Simulation summary

| Compound | Symmetry | System | Functional | Result | measured |
|---|---|---|---|---|---|
| ε-indium(II) selenide | P-6m2 | - | PBE+D3(BJ) | cell length a 4.038 angstrom; lattice parameter c 16.61 angstrom; ρ 5.487 g/cm³; mean NN distance 2.662 angstrom | a = 4.005, c = 16.64 Å (X-ray diffraction); InSe (phase not stated): density 5.55 g/cm³ |
| Zn2AsF | R3m | at 2 GPa | GGA-PBE | cell length a 4.196 angstrom; ρ 5.600 g/cm³; mean NN distance 2.250 angstrom; average Zn-site bond length (4 nearest neighbors) 2.401 angstrom | - |
| Mn2Fe2Co10NiPd | I4/mmm | (001) in-plane biaxial strain of -2% | GGA-PBEsol | cell length a 4.885 angstrom; lattice parameter c 14.21 angstrom; ρ 9.556 g/cm³; mean NN distance 2.421 angstrom; minimum first-shell coordination distance d_min of Mn 2.435 angstrom; longest Mn bond length in the first coordination shell 2.443 angstrom | - |
| Cs2PdC2 | P-3m1 | P = 1 GPa | GGA-PBE | cell length a 5.627 angstrom; lattice parameter c 5.291 angstrom; ρ 4.535 g/cm³; mean NN distance 2.229 angstrom; minimum first-shell coordination distance d_min of Pd 2.011 angstrom; longest Pd bond length in the first coordination shell 2.011 angstrom | Cs2PdC2 (P-3m1) at ambient pressure: a = 5.624, c = 5.298 Å (diffraction) |
| B1 magnesium sulphide | - | - | GGA-PBEsol | cell length a 5.180 angstrom; ρ 2.694 g/cm³; mean NN distance 2.590 angstrom | a = 5.2 Å (298 K, X-ray powder diffraction), density 2.7 g/cm³ |
| T′-La2PdO4 | - | P = 2 GPa | GGA-PBE | cell length a 4.083 angstrom; lattice parameter c 12.54 angstrom; ρ 7.120 g/cm³; mean NN distance 2.240 angstrom | La2PdO4 (I4/mmm) at ambient pressure: a = 4.055, c = 12.62 Å (diffraction), density 7.177 g/cm³ (powder, X-ray) |
| AgBi2 | P6/mmm | - | GGA-PBE | cell length a 5.556 angstrom; lattice parameter c 3.226 angstrom; ρ 10.12 g/cm³; mean NN distance 3.214 angstrom | - |
| ordered Ta0.5Nb0.5C | R-3m | (0001) in-plane biaxial strain of -0.5% | LDA | cell length a 3.114 angstrom; lattice parameter c 15.41 angstrom; ρ 11.47 g/cm³; mean NN distance 2.205 angstrom; minimum first-shell coordination distance d_min of Ta 2.201 angstrom; longest Ta bond length in the first coordination shell 2.201 angstrom | - |
| Sn2SiGeO8 | Pmmm | (001) in-plane biaxial strain of +2% | GGA-PBEsol | cell length a 3.069 angstrom; b lattice parameter 6.543 angstrom; lattice parameter c 6.489 angstrom; ρ 5.941 g/cm³; mean NN distance 1.929 angstrom; minimum first-shell coordination distance d_min of Si 1.846 angstrom | - |
| SrFeNO2 | P4/mmm | P = 7.5 GPa | GGA-PBEsol | cell length a 3.865 angstrom; lattice parameter c 3.518 angstrom; ρ 5.988 g/cm³; mean NN distance 1.999 angstrom; minimum first-shell coordination distance d_min of O 1.932 angstrom; longest O bond length in the first coordination shell 1.932 angstrom | - |
| Mn4Co3O8 | C2/m | - | PBE+U | cell length a 10.60 angstrom; b lattice parameter 6.194 angstrom; lattice parameter c 6.038 angstrom; angle β between the conventional lattice vectors a and c 123.7 degrees | - |
| Sc2InN3 | I4/mmm | -2.25% axial strain in the [001] direction | GGA-PBE | cell length a 3.257 angstrom; lattice parameter c 13.52 angstrom; ρ 5.713 g/cm³; mean NN distance 2.213 angstrom; minimum first-shell coordination distance d_min of Sc 2.177 angstrom; longest Sc bond length in the first coordination shell 2.304 angstrom | - |
| Sc2Cl3Br3 | R3 | - | PBE+D3(BJ) | cell length a 6.513 angstrom; lattice parameter c 18.26 angstrom; ρ 3.237 g/cm³; mean NN distance 2.551 angstrom | - |
| Cr2Te3 | P-31c | - | GGA-PBEsol | cell length a 6.762 angstrom; lattice parameter c 11.95 angstrom; ρ 6.831 g/cm³; mean NN distance 2.683 angstrom | a = 6.814, c = 12.073 Å (trigonal, Cr-deficient NiAs-type, diffraction), density 7 g/cm³ |
| TiVO4 | Cmmm | -3% axial strain in the [010] direction | GGA-PBE | cell length a 6.493 angstrom; b lattice parameter 6.380 angstrom; lattice parameter c 2.945 angstrom; ρ 4.432 g/cm³; mean NN distance 1.937 angstrom; minimum first-shell coordination distance d_min of Ti 1.960 angstrom | - |
| Cu (copper) | - | P = 12 GPa | GGA-PBEsol | cell length a 3.493 angstrom; ρ 9.902 g/cm³; mean NN distance 2.470 angstrom; minimum first-shell coordination distance d_min of Cu 2.470 angstrom; longest Cu bond length in the first coordination shell 2.470 angstrom; dilatation ΔV/V -6.004 % | Cu (Fm-3m) at ambient pressure: a = 3.62 Å (293 K); Cu (fcc, Fm-3m) at ambient pressure: density 8.9 g/cm³ (298 K) |